Calculated properties

Q: What does r2SCAN meta-GGA give for YPdAu2 in Pmmn?
A: The free-carrier plasma energy without interband screening is 4.92 eV, the minimum unscreened ħω_p over polarizations is 3.97 eV, the lowest plasmon energy is 11.01 eV, the fraction of incident sunlight absorbed by an opaque specimen is 44 %, the daylight transmittance of a 10 nm film is 31 % and the bandwidth of hyperbolic dispersion is 0.00 eV.

When Cs2ZrCl6 (Fm-3m) is measured, the volume is 31.31 Å³/atom (diffraction).
Q: What does r²SCAN+rVV10 give for vacancy-ordered double perovskite Cs₂ZrCl₆?
A: The V/N is 30 Å^3/atom.